DFT results

r2SCANh run on Cs2PbF2I4 (I4/mmm) finished: theoretical band gap E_g = 1.26 eV
evGW0@r2SCAN run on Sr2SnH8 (strontium tin hydride) (C2/m, no. 12) finished: theoretical minimum vertical band gap = 4.835 eV
DD-r2SCANH run on CaPb3Ge2O8 (C2), +1% uniaxial strain along [010] finished: theoretical minimum vertical band gap = 4.894 eV
r²SCAN run on Ga6IrTeSe (P-62c, no. 190) (remark: doubtful) finished: mean density of states in a window of roughly ±0.4 eV centred on E_F = 0.290 states/eV per atom
PET-OMat-S (machine-learned potential) run on intermetallic Fe2Rh5Pt (I4/mmm, no. 139) finished: volume per atom = 13.4 Å³/atom
HSE run on intermetallic MgPd6In (P4/mmm, no. 123) finished: theoretical band gap E_g = 0.00 eV
HSE run on GaAlN2 (gallium aluminum nitride) (Pmm2, no. 25) finished: theoretical band gap E_g = 4.08 eV
PET-OMat-S (machine-learned potential) run on scrutinyite (PbO2), P = 2 GPa finished: volume per atom = 14.1 Å³/atom; vs experimental value: PbO2 (Pbcn) at ambient pressure: volume 13.49 Å³/atom (diffraction)
LDA run on SnWSSe3 (Pm) finished: theoretical band gap E_g = 0.00 eV
rVV10 run on C7H4BrNO (P2_1, no. 4) (remark: doubtful) finished: conduction-band effective mass = 5.74 m₀
GGA-PBEsol run on intermetallic PdAuAg2Sn6 (P2, no. 3) finished: mean density of states in a window of roughly ±0.2 eV centred on E_F = 0.403 states/eV per atom
HSE06+D3 run on WCl3Br (C2/m, no. 12), P = 1.5 GPa finished: theoretical band gap E_g = 1.08 eV
GGA-PBEsol run on LaSb2 (lanthanum antimonide) (P4/nmm, no. 129) finished: bulk modulus K = 62 GPa
GGA-PBEsol run on intermetallic V3W (Immm, no. 71) finished: mean density of states in a window of roughly ±0.2 eV centred on E_F = 1.316 states/eV per atom, ⟨v_F⟩ = 3.618 10⁵ m/s
GGA-PBEsol run on CdSc4Sb4Se (R3m) finished: conduction-band effective mass = 0.36 m₀
PET-OMAD-S (machine-learned potential) run on PbSi3CGe3 (P3m1) finished: C44 = 36.47 GPa, VRH Poisson's ratio = 0.254, longitudinal wave velocity of the polycrystalline aggregate = 5.071 km s⁻¹, speed of sound (shear waves, polycrystal) = 2.912 km s⁻¹, Debye temperature Θ_D from the average sound velocity = 352.1 K
PET-OMat-S (machine-learned potential) run on Co3Ti2Si (cobalt titanium silicide) (P-3m1, no. 164) finished: volume per atom = 12.4 Å³/atom
HSE run on PbZnS2O8 (P-3, no. 147), constrained to the BaZnS2O8 lattice finished: conduction-band effective mass = 0.86 m₀
r²SCAN run on Mg3Zn4Se7 (R3m) finished: volume per atom = 24.2 Å³/atom
GGA-PBEsol run on Cd6SnSSe6 (R3m, no. 160) finished: density = 6.881 g/cm3, ⟨d_NN⟩ = 2.792 Å, lattice parameter a = 3.986 Å, cell parameter along the c axis = 68.34 Å, average Cd-site bond length (6 nearest neighbors) = 2.804 Å
LDA run on SnSSe (P6_3mc, no. 186), ε_biax = +3% in the (0001) plane, all other strains zero (remark: without LO-TO splitting) finished: top zone-centre optical mode = 301 1/cm
MACE-MPA-0 (machine-learned potential) run on intermetallic Cu3Co5 (Pmm2, no. 25) finished: formation energy per atom = 0.13 eV atom⁻¹
GGA-PBEsol run on WGa12 (Im-3) finished: lattice parameter a = 7.571 Å, density = 7.808 g/cm3, ⟨d_NN⟩ = 2.753 Å
r²SCAN run on Tl-2212 (Ba2CaCu2Tl2O8), P = 4 GPa finished: volume change = -3.814 %